{"formula": "rutile MgF2", "sg": "P42/mnm", "case": "started as rutile", "xc": "LDA", "average volume per atom [Å³/atom]": 10.4, "experiment": "volume = 10.88 Å³/atom (diffraction)"}
{"formula": "orthorhombic zinc monoantimonide", "case": "+1% [100] uniaxial strain", "xc": "r2SCAN+rVV10", "average volume per atom [Å³/atom]": 24.2, "experiment": "unstrained ZnSb (Pbca): volume = 24.41 Å³/atom (diffraction)"}
{"formula": "NbReS2Se2", "sg": "P-6m2", "xc": "rev-vdW-DF2", "average volume per atom [Å³/atom]": 19.8}
{"formula": "Mg5STe4", "sg": "No. 160", "xc": "SevenNet-l3i5 (machine-learned potential)", "average volume per atom [Å³/atom]": 32.0}
{"formula": "cobalt ferrite", "sg": "No. 227", "case": "under biaxial strain of -3% in the (001) plane", "xc": "PET-OMat-S (machine-learned potential)", "average volume per atom [Å³/atom]": 10.9}
{"formula": "AlB2-type TaB2", "sg": "P6/mmm", "xc": "PBEsol", "average volume per atom [Å³/atom]": 9.1, "experiment": "volume = 8.81 Å³/atom (diffraction)"}
{"formula": "NbW3S8", "sg": "Pm", "xc": "r2SCAN+D3(BJ)", "average volume per atom [Å³/atom]": 18.5}
{"formula": "Hf3Co4Ni2Si6", "sg": "F222", "xc": "PBEsol", "average volume per atom [Å³/atom]": 13.1}
{"formula": "orthorhombic nickel monosilicide", "sg": "No. 62", "case": "under biaxial strain of -1.6% in the (010) plane", "xc": "LDA", "average volume per atom [Å³/atom]": 11.3, "experiment": "unstrained NiSi (Pnma): volume = 12.15 Å³/atom (diffraction)"}
{"formula": "IrCu2", "sg": "I4/mmm", "case": "-1% biaxial strain in the (110) plane", "xc": "AM05", "average volume per atom [Å³/atom]": 12.3}
{"formula": "Pt3TiSSe7", "sg": "No. 6", "case": "at p = 3 GPa", "xc": "r2SCAN+D3(BJ)", "average volume per atom [Å³/atom]": 19.8}
{"formula": "CoSe", "sg": "P63/mmc", "case": "at 8 GPa", "xc": "r2SCAN", "average volume per atom [Å³/atom]": 13.7, "experiment": "CoSe (P63/mmc) at ambient pressure: volume = 15.12 Å³/atom (diffraction)"}
{"formula": "fcc iridium", "xc": "PBE", "average volume per atom [Å³/atom]": 14.4, "experiment": "volume = 14.15 Å³/atom (diffraction)"}
{"formula": "Sr2Ti2O3Se3", "sg": "Cmmm", "case": "at 6 GPa", "xc": "PBE", "average volume per atom [Å³/atom]": 17.6}
{"formula": "Pd2CaAs2", "sg": "No. 139", "xc": "PBEsol", "average volume per atom [Å³/atom]": 18.6}
{"formula": "kappa-AlCo3C", "sg": "No. 221", "xc": "PBEsol", "average volume per atom [Å³/atom]": 10.1}
{"formula": "Al4GaP5", "sg": "No. 160", "xc": "PBEsol", "average volume per atom [Å³/atom]": 20.4}
{"formula": "La2Na2SbCl5", "sg": "No. 139", "case": "at p = 6 GPa", "xc": "SevenNet-l3i5+D3(BJ) (machine-learned potential)", "average volume per atom [Å³/atom]": 28.1}
{"formula": "Ni2Si", "sg": "Pnma", "case": "-3% biaxial strain in the (001) plane", "xc": "PET-MAD-S 1.6 (machine-learned potential)", "average volume per atom [Å³/atom]": 10.2, "experiment": "unstrained Ni2Si (Pnma): volume = 10.92 Å³/atom (diffraction)"}
{"formula": "As4PI", "sg": "No. 99", "xc": "rev-vdW-DF2", "average volume per atom [Å³/atom]": 24.2}
{"formula": "PbZrBa2O6", "sg": "No. 123", "xc": "SevenNet-0 (machine-learned potential)", "average volume per atom [Å³/atom]": 15.9}
{"formula": "Gd4ZrIn6Al9", "sg": "R-3m", "xc": "PBE+U", "average volume per atom [Å³/atom]": 21.6}
{"formula": "B11 CuTi", "xc": "PET-OMAD-S (machine-learned potential)", "average volume per atom [Å³/atom]": 13.8, "experiment": "volume = 14.22 Å³/atom (diffraction)"}
{"formula": "AuCs2PBr6", "sg": "No. 123", "xc": "PET-OMAD-S (machine-learned potential)", "average volume per atom [Å³/atom]": 30.5}
{"formula": "hexagonal boron nitride", "xc": "LDA", "average volume per atom [Å³/atom]": 8.8, "experiment": "volume = 9.04 Å³/atom (diffraction)"}
{"formula": "InGa2PBi2", "sg": "No. 119", "case": "-1% [100] uniaxial strain", "xc": "PBEsol", "average volume per atom [Å³/atom]": 29.2}
{"formula": "Zr2TiN3", "sg": "P21/m", "case": "-1% biaxial strain in the (010) plane", "xc": "SevenNet-0 (machine-learned potential)", "average volume per atom [Å³/atom]": 11.4}
{"formula": "Ti4ZrN5", "sg": "No. 87", "xc": "r2SCAN", "average volume per atom [Å³/atom]": 10.1}
{"formula": "AlIn3Cu4O8", "sg": "No. 10", "case": "+0.5% [001] uniaxial strain", "xc": "PET-OMAD-S (machine-learned potential)", "average volume per atom [Å³/atom]": 12.7}
{"formula": "Cd2Na", "sg": "No. 227", "xc": "vdW-DF-cx", "average volume per atom [Å³/atom]": 23.2}
{"formula": "NiPtFe3", "sg": "No. 99", "case": "+1.6% [001] uniaxial strain", "xc": "PET-OMat-S (machine-learned potential)", "average volume per atom [Å³/atom]": 12.6}
{"formula": "GeSSe", "sg": "P21/m", "xc": "optB88-vdW", "average volume per atom [Å³/atom]": 22.2}